Simulation summary

compound  symmetry  case  method  remark  average volume per atom [A^3/atom]  experiment
LaNi₃  R-3m  uniaxially strained by +2% along [1-100]  PET-OMat-S (machine-learned potential)  -  15  unstrained LaNi3 (R-3m): volume = 15.56 Å³/atom (diffraction)
GaInP₂  P3m1  -  PET-OMAD-S (machine-learned potential)  -  23  -
Ag₂Cr₃BiO₈  R-3m  -  PBE+U  -  13  -
CrVPt₂Cd₂  R3m  -  GGA-PBE  not the ground state  20  -
Ti₂CS  P6₃/mmc  at 4 GPa  GGA-PBE  -  12  Ti2CS (P63/mmc) at ambient pressure: volume = 12.49 Å³/atom (diffraction)
CdC₂Se₂  Pc  -  GGA-PBEsol  -  17  -
HfWO₅  I4mm  at 12 GPa  GGA-PBEsol  -  17  -
In₄AlP₄As  Cm  -  GGA-PBE  -  26  -
HfNb3O8  I-42m  -  SevenNet-l3i5 (machine-learned potential)  -  11  -
InBAs₂  R3  -  LDA  -  22  -
PrMn₂Fe₂Sn₂  Pnnm  -  GGA-PBE  -  19  -
Pt₃NiGeSi₃  Pm  at 5 GPa  PET-OMat-S (machine-learned potential)  -  14  -
CoFe  Imma  ε_biax = -0.8% in the (001) plane  MACE-MPA-0 (machine-learned potential)  -  12  unstrained CoFe (Pm-3m): volume = 11.66 Å³/atom (diffraction)
1T-HfS₂  -  -  PBE+D3(BJ)  -  22  -
B1 InN  -  -  SCAN  -  13  InN (P63mc): volume = 15.39 Å³/atom (diffraction)
Ti₃IrSi₄  Pm  -  r²SCAN  -  14  -